First-principles data

Q: What does optB88-vdW give for AuBiO4 (#82)?
A: The calculated lowest direct band-gap energy E_dir is 1.060 eV.

Experiment gives unstrained V2O5 (Pmmn) a smallest direct gap of 2.3 eV (powder, diffuse reflectance).
Task: estimate the evGW0@r2SCAN result for α-divanadium pentoxide (#59) (+4.5% [010] uniaxial strain, lateral dimensions fixed).
Answer: calculated lowest direct band-gap energy E_dir 4.337 eV

As measured, unstrained Ga2O3 (corundum, R-3c) has a smallest direct gap of 5.32 eV.
Task: estimate the PBEsol result for corundum-type gallium sesquioxide (under biaxial strain of -2.4% in the (10-10) plane).
Answer: calculated lowest direct band-gap energy E_dir 3.131 eV

Task: estimate the B1WC result for Pb5SSe3Te (#107) (-2.25% strain applied along the [001] axis).
Answer: calculated lowest direct band-gap energy E_dir 0.807 eV

Task: estimate the SG4 result for tetragonal potassium azide.
Answer: calculated lowest direct band-gap energy E_dir 4.226 eV

Task: estimate the HISS result for NaZnCl3 (R-3) (on the lattice of NaMnCl3).
Answer: calculated lowest direct band-gap energy E_dir 6.247 eV

Task: estimate the r2SCAN result for LaNa2S3ScSe (#6) (keeping the Na2YScSeS3 lattice).
Answer: calculated lowest direct band-gap energy E_dir 2.019 eV

Task: estimate the PBEsol result for F6NaRb2Tl (#148) (under biaxial strain of -1.5% in the (0001) plane).
Answer: calculated lowest direct band-gap energy E_dir 3.760 eV

Task: estimate the vdW-DF2 result for AgCaH6Rh (#216) (+1.5% strain applied along the [001] axis).
Answer: calculated lowest direct band-gap energy E_dir 3.073 eV

Q: What does HSE06+D3(BJ) give for Zr2Sn2PtS10 (P-3m1) (at 0.5 GPa)?
A: The calculated lowest direct band-gap energy E_dir is 1.814 eV.

Task: estimate the DD-r2SCANH result for Se5Sn3Te (#146) (under biaxial strain of +0.75% in the (0001) plane).
Answer: calculated lowest direct band-gap energy E_dir 1.178 eV

When Mg2SiO4 (forsterite, Pnma) is measured, the band gap is 8.7 eV (300 K, normal-incidence specular reflectance).
Task: estimate the PBEsol result for dimagnesium silicate (#74).
Answer: calculated lowest direct band-gap energy E_dir 4.071 eV

Q: What does BLYP give for AlAsGa2InP3 (#6)?
A: The calculated lowest direct band-gap energy E_dir is 1.012 eV.

Q: What does HSE06 give for Cu2MgSiTe4 (#121)?
A: The calculated lowest direct band-gap energy E_dir is 1.608 eV and the m_h* (harmonic average over directions) is 0.261 m_e.

Task: estimate the optB88-vdW result for GeHfO8Ti2 (#44).
Answer: calculated lowest direct band-gap energy E_dir 1.519 eV

Q: What does HSEsol give for KNaRbSb (#216)?
A: The calculated lowest direct band-gap energy E_dir is 0.753 eV and the m_h* (harmonic average over directions) is 1.994 m_e.